Simulation summary

We ran DFT (PBEsol) on In3GaP4 (space group Pm) and found that its cell volume per atom is 24.0 Å³ per atom.

We ran MACE-MPA-0 (machine-learned potential) on Au3CdSn (space group P3m1) and found that its cell volume per atom is 22.1 Å³ per atom.

We ran DFT (PBEsol) on VCr3B3C (space group Amm2) and found that its cell volume per atom is 8.2 Å³ per atom.

We ran PET-OMat-S (machine-learned potential) on hexagonal N3Nb2Ta (space group P-6m2) and found that its cell volume per atom is 11.1 Å³ per atom.

When tetragonal FLaTe (space group P4/nmm) is calculated with DFT (PBEsol), the cell volume per atom is 22.7 Å³ per atom.

We ran DFT (PBE) on MgZn2HgTe4 (space group I-42m) and found that its cell volume per atom is 32.8 Å³ per atom.

We ran r2SCAN meta-GGA on cubic cesium lead bromide (space group Pm-3m) and found that its cell volume per atom is 42.0 Å³ per atom. Measurements on it find a volume of 40.45 Å³/atom (diffraction).

When orthorhombic AsGa5Sb4 (space group Imm2) is calculated with DFT (PBE), the cell volume per atom is 28.7 Å³ per atom.

We ran PBE+D3(BJ) on monoclinic NbS2Se4TaW (space group Cm) and found that its cell volume per atom is 19.9 Å³ per atom.

We ran DFT (PBEsol) on cubic KLi3 (space group Fm-3m) and found that its cell volume per atom is 32.0 Å³ per atom.

We ran PET-OMAD-S+D3(BJ) (machine-learned potential) on cubic AlB3Sb4 (space group P-43m) and found that its cell volume per atom is 20.0 Å³ per atom.

We ran PET-OMat-S+D3(BJ) (machine-learned potential) on trigonal Ga3InS2Se2 (space group P3m1) and found that its cell volume per atom is 24.2 Å³ per atom.

When Mg12CdAgIn2 (space group I4/mmm) is calculated with DFT (PBE), the cell volume per atom is 22.1 Å³ per atom.

We ran DFT (PBEsol) on TaGe2 (space group P6222) and found that its cell volume per atom is 15.8 Å³ per atom. Experimentally, TaGe2 (P6222) has a volume of 15.79 Å³/atom (diffraction).

We ran optB88-vdW on Ta3Nb (space group Fm-3m) and found that its cell volume per atom is 18.1 Å³ per atom.

When orthorhombic AgSi4 (space group Fmmm) is calculated with SCC-DFTB (tight binding), the cell volume per atom is 18.8 Å³ per atom.